Simulation summary

Calculations on TiNb3 [Fm-3m] with vdW-DF-cx yield an electronic DOS in a window of about ±0.2 eV centered on the Fermi energy of 1.735 states/eV per atom and a Fermi-surface average of vF of 4.190 10⁵ m/s. With PET-OMat-S (machine-learned potential), we obtain for B5AlN4As2 [P3m1] a C44 of 80.86 GPa, a Poisson's ratio (Voigt–Reuss–Hill average) of 0.335, a longitudinal sound speed in the polycrystalline material of 8.148 km s⁻¹, a polycrystalline transverse sound velocity of 4.058 km s⁻¹ and a Debye temperature from elastic constants of 643.8 K. With r2SCAN, we obtain for HfCdGa2 [C2/m] an electronic DOS in a window of about ±0.4 eV centered on the Fermi energy of 0.296 states/eV per atom and a highest Gamma-point phonon wavenumber of the calculated cell of 195.9 cm-1. Calculations on CaHfPt2Sn [I-4m2] with HISS yield an electronic DOS in a window of about ±0.2 eV centered on the Fermi energy of 0.495 states/eV per atom. Calculations on Al8P7As [P3m1] (on the lattice of Ga8P7As) with HSEsol yield a computed smallest direct gap of 2.852 eV. With PET-MAD-S 1.6 (machine-learned potential), we obtain for BiInF4 [C2/c] (on the lattice of LuInF4) (remark: without LO-TO splitting) a highest optical phonon frequency at Γ of 478 cm-1. With r2SCAN, we obtain for SrMgSF2 [P4mm] a volume of 17.4 Å^3/atom. Calculations on WRuIr2 [Cmcm] with optB88-vdW yield a computed E_gap of 0.00 eV. With LDA, we obtain for TiIrAl5 [P4/mmm] a volume of 15.7 Å^3/atom. Calculations on Ba3Mg2Cu2Bi4 [P-3m1] with PBEsol yield a formation energy from the elements of -0.59 eV atom⁻¹. With PBE0, we obtain for BaCa2SeO6 [R-3] (+2% biaxial strain in the (0001) plane, other dimensions held) (remark: without LO-TO splitting) a highest optical phonon frequency at Γ of 684 cm-1. Calculations on TlHgFCl2 [P21/m] with r²SCAN+rVV10 yield a ρ_calc of 6.692 g/cc, an average nearest-neighbor distance ⟨dNN⟩ of 2.497 Å, a unit cell dimension a of 7.831 Å, a lattice constant b of 3.935 Å, a c lattice constant of 8.248 Å and an angle between the a and c axes of the conventional cell of 104.9 deg. Calculations on HfRhPtAl [I-4m2] with HSE06 yield a volume of 15.7 Å^3/atom. Calculations on BaCaZn [P4/nmm] with vdW-DF3-opt2 yield a formation energy from the elements of -0.19 eV atom⁻¹. With PBEsol, we obtain for LaFeGe [I41md] (remark: not the ground state) an electronic DOS in a window of about ±0.2 eV centered on the Fermi energy of 1.315 states/eV per atom, a near-EF spin polarization of -49.58 %, a G_VRH of 29.79 GPa, a polycrystalline Young's modulus (Hill) of 79.83 GPa, a C11 of 126.6 GPa and a C12 of 59.53 GPa. Calculations on PbTa2O6 [P4/mmm] (+1.5% uniaxial strain along [001]) with HLE16 yield a mean clamped-ion dielectric constant of 5.895, a direction-averaged n(0) of 2.428 and a linear birefringence (e-ray index minus o-ray index) of -0.042. With PBEsol, we obtain for CdZnGa4O8 [R3m] a CBM effective mass of 0.20 m₀. With HSE06, we obtain for MoW2 [Cmme] (on the lattice of TaW2) an electronic DOS in a window of about ±0.2 eV centered on the Fermi energy of 0.347 states/eV per atom. Experimentally, TiS2 (C2/m) has a volume of 39.12 Å³/atom (diffraction). Calculations on cubic TiS2 [Fd-3m] with PBEsol yield a volume of 18.5 Å^3/atom. Calculations on Li2AlIrO4 [P2/m] (+2% biaxial strain in the (100) plane) with PBEsol yield a total (electronic + ionic) dielectric constant of 22.4. With rev-vdW-DF2, we obtain for Hf4GeSi [I422] a volume of 19.0 Å^3/atom. Calculations on Sr2AlNbO6 [I4/m] (-2.4% uniaxial strain along [110]) with PBEsol yield a frequency of the lowest Γ-point optical mode (negative values denote imaginary frequencies) of 39.61 cm-1, a mean clamped-ion dielectric constant of 4.639 and a direction-averaged n(0) of 2.154. With TM, we obtain for InGa2AlSb4 [I-42m] a formation energy from the elements of -0.05 eV atom⁻¹. With PBEsol, we obtain for BeZn4Se4Te [Imm2] a B0 of 64 GPa. Calculations on Cd4PbS3Te2 [R3m] with TASK yield a CBM effective mass of 0.27 m₀. With PBEsol, we obtain for LaNi2Ge2 [I4/mmm] a volume of 16.9 Å^3/atom. With HSE06+D3(BJ), we obtain for VCl2 [C2/m] (+4.5% shear strain between [010] and [001]) a highest Gamma-point phonon wavenumber of the calculated cell of 324.4 cm-1, a maximum atom-resolved spin moment of 2.596 μB, a strain energy of 1.275 meV per atom and a shearing stress of 0.437 GPa. With r2SCAN, we obtain for InGaB2N4 [I-42m] (+0.8% biaxial strain in the (110) plane) (remark: without LO-TO splitting) a highest optical phonon frequency at Γ of 899 cm-1. Calculations on InGaSb2O8 [P-1] with r2SCAN yield an average nearest-neighbor distance around In (CN = 6) of 2.140 Å. Calculations on Zn2GeTe4 [I-4] with r²SCAN+rVV10 yield a reciprocal of the direction-averaged inverse hole effective mass of 0.217 m₀. With HSE06, we obtain for VSiSb [P4/nmm] (on the lattice of NbSiSb) a computed E_gap of 0.00 eV. In experiments on unstrained LaPO4 (P21/c), the optical gap is 8.0 eV (host exciton creation energy near 10 K). With DD-RSH-CAM, we obtain for LaPO4 [I41/a] (on the lattice of LaAsO4) a computed E_gap of 8.43 eV.